{"formula": "Mg2CuIn", "sg": "Cmmm", "xc": "r2SCAN", "mean atomic volume [Å^3/atom]": 18.9}
{"formula": "HgIn4Sb4S", "sg": "R3m", "case": "-1% uniaxial strain along [1-100]", "xc": "HSE12", "mean atomic volume [Å^3/atom]": 33.0}
{"formula": "HfTiN2", "sg": "P-3m1", "xc": "LAK", "mean atomic volume [Å^3/atom]": 10.8}
{"formula": "CrB-type ScSi", "xc": "SCAN", "mean atomic volume [Å^3/atom]": 18.0}
{"formula": "SnSi4O9", "sg": "C2", "xc": "r2SCAN", "mean atomic volume [Å^3/atom]": 11.2}
{"formula": "InGa5P6", "sg": "Pmm2", "xc": "r2SCAN", "mean atomic volume [Å^3/atom]": 21.1}
{"formula": "Ta4NbW5", "sg": "P4/mmm", "xc": "r²SCAN+SOC", "mean atomic volume [Å^3/atom]": 16.8}
{"formula": "Mo2ZrN", "sg": "Cmmm", "xc": "r2SCAN", "mean atomic volume [Å^3/atom]": 14.7}
{"formula": "ZnS", "sg": "P3m1", "xc": "r²SCAN+SOC", "mean atomic volume [Å^3/atom]": 19.6, "measured": "ZnS (10-layer polytype, P63mc): volume = 19.76 Å³/atom (diffraction)"}
{"formula": "Rh2Sn3Pb", "sg": "Fmm2", "xc": "r²SCAN+SOC", "mean atomic volume [Å^3/atom]": 20.3}
{"formula": "V6IrGe", "sg": "Pm-3", "xc": "HSE06", "mean atomic volume [Å^3/atom]": 13.2}
{"formula": "PbNb2O6", "sg": "C2/m", "case": "-1.5% biaxial strain in the (001) plane", "xc": "r2SCAN", "mean atomic volume [Å^3/atom]": 14.6, "measured": "unstrained PbNb2O6 (R3m): volume = 13.62 Å³/atom (diffraction)"}
{"formula": "Ag2Ga2SSe3", "sg": "C2", "xc": "PBEsol", "mean atomic volume [Å^3/atom]": 23.3}
{"formula": "Pt2SSe", "sg": "P-4m2", "xc": "HSE06", "mean atomic volume [Å^3/atom]": 20.1}
{"formula": "ZnBe4SSe4", "sg": "I-4m2", "xc": "HSE06", "mean atomic volume [Å^3/atom]": 17.6}
{"formula": "BiSeCl", "sg": "P6_3mc", "xc": "PET-MAD-S 1.6+D3(BJ) (machine-learned potential)", "mean atomic volume [Å^3/atom]": 29.5}
{"formula": "Fe7Ni", "sg": "R-3m", "xc": "r2SCAN", "mean atomic volume [Å^3/atom]": 11.6}
{"formula": "Cd2Hg4SeS5", "sg": "Cm", "xc": "r²SCAN+D4", "mean atomic volume [Å^3/atom]": 26.1}
{"formula": "CsCl-type NH4Cl", "sg": "P-43m", "xc": "r2SCAN", "mean atomic volume [Å^3/atom]": 9.4}
{"formula": "Au3Cu", "sg": "I4/mmm", "case": "+1.2% biaxial strain in the (100) plane", "xc": "PET-OMAD-S (machine-learned potential)", "mean atomic volume [Å^3/atom]": 15.7, "measured": "unstrained Au3Cu (Pm-3m): volume = 15.58 Å³/atom (diffraction)"}
{"formula": "Cd2Be2S3Se", "sg": "R3m", "case": "-1% uniaxial strain along [1-100]", "xc": "SOGGA11", "mean atomic volume [Å^3/atom]": 20.7}
{"formula": "FrCuS", "sg": "Cmcm", "xc": "r2SCAN", "mean atomic volume [Å^3/atom]": 35.3}
{"formula": "NiAu2Zn", "sg": "P4/mmm", "xc": "PBEsol", "mean atomic volume [Å^3/atom]": 14.4}
{"formula": "BaSr2CaTe4", "sg": "P2/m", "case": "-0.5% biaxial strain in the (100) plane", "xc": "rev-vdW-DF2", "mean atomic volume [Å^3/atom]": 37.2}